Calculated properties

compound, symmetry, case, theory, remark, result, measured
KMgSb, P4/nmm, (001) plane strained biaxially by -3%, PBE, -, lowest optical phonon frequency at Γ (imaginary shown as negative) 74.35 cm⁻¹, -
In3Al2N5, R3m, -, PBE, -, lattice parameter a 3.378 angstrom; lattice parameter c 41.91 angstrom; mass density 5.634 g cm⁻³; avg. NN distance r_NN 2.006 angstrom, -
SnO2, Fd-3m, -, r²SCAN, -, atomic volume 28.7 Å3/atom, SnO2 (P42/mnm): volume = 11.92 Å³/atom (diffraction)
CdI2-type SnSe2, -, -1.5% uniaxial deformation along [0001], PBE+D3(BJ), without LO-TO splitting, highest phonon wavenumber at q = 0 (without LO–TO splitting) 238 cm⁻¹, -
B2 RuAl, -, in the RuSi lattice, LDA, -, density of states N(E) averaged over approximately E_F ± 0.2 eV 0.695 states/eV per atom; Fermi-surface average of v_F 6.225 10⁵ m/s; G_VRH 143.2 GPa; modulus of elasticity (Hill average) 370.7 GPa; c11 448.8 GPa; c12 226.2 GPa, "unstrained RuAl (Pm-3m): shear modulus = 106 GPa (polycrystal, experimental column of Table 8), Young's modulus = 267 GPa"
Ti3VO8, P-4m2, -1.6% uniaxial deformation along [001], PBE, -, average transverse strain 0.449 %, -
GeSiO4, P21/c, -0.5% uniaxial strain along [010], PET-OMAD-S (machine-learned potential), -, atomic volume 8.6 Å3/atom, -
Ba2LaTaO6, Fm-3m, -, PET-MAD-S 1.6 (machine-learned potential), -, G_VRH 51.83 GPa; modulus of elasticity (Hill average) 136.5 GPa; c11 257.4 GPa; c12 57.17 GPa; c44 32.26 GPa; isotropic Poisson ratio (VRH) 0.316, -
SrPbTi2O6, I-42m, -, SevenNet-0 (machine-learned potential), -, atomic volume 12.4 Å3/atom, -
L10 FePd, P4/mmm, -, EAM (force field), -, atomic volume 13.4 Å3/atom, -
In3P2As, Cm, "Cm ordering, 44% unlike pairs", PBEsol+D3, -, energy difference ΔE with respect to the Cm arrangement having 50% dissimilar-atom pairs 1.850 meV atom⁻¹, -
LaB6, Pm-3m, -, LDA, -, atomic volume 9.9 Å3/atom, volume = 10.26 Å³/atom (diffraction)
HfSiC2, R3m, -, PBE, doubtful, electron band mass 0.63 mₑ, -
HfGe2TiO8, Pmm2, +3% uniaxial deformation along [010], PBE+D3(BJ), -, longest O bond length in the first coordination shell 2.220 angstrom; average transverse strain -0.652 %, -
ilmenite CdSnO3, R-3, at 3 GPa, PET-OMat-S+D3(BJ) (machine-learned potential), -, atomic volume 13.0 Å3/atom, -
Te-I, -, (0001) plane strained biaxially by +2%, PBE, -, m_h* (harmonic average over directions) 0.167 mₑ; strain energy E_s 1.709 meV atom⁻¹; mean in-plane stress (negative in compression) 0.393 GPa, unstrained Te (P3121): hole mass = 0.19 m_e (density-of-states)